DFT results

MgLa12In3 [P4/mmm, tetragonal] by r²SCAN+SOC → ΔEf -0.30 eV per atom
TaNbCo3Al3 [P4mm, tetragonal], neutral Al monovacancy (V_Al) (12-fold site), 32-atom cell by DFT (r2SCAN) → mean outward relaxation of the nearest neighbours around the defect -0.022 Å, largest displacement magnitude among host-lattice atoms 0.134 Å
CdSiO3 [R-3] by DD-r²SCANH → computed bandgap 5.18 eV; vs observed: CdSiO3 (P21/c): band gap = 5.1 eV (powder, 10 K, synchrotron UV-VUV luminescence excitation edge)
Ti2AgAl3 [C2/m], Au substituting for Ag, 1 in 6 by DFT (r2SCAN) → electronic DOS in a window of about ±0.4 eV centered on the Fermi energy 0.478 states/eV per atom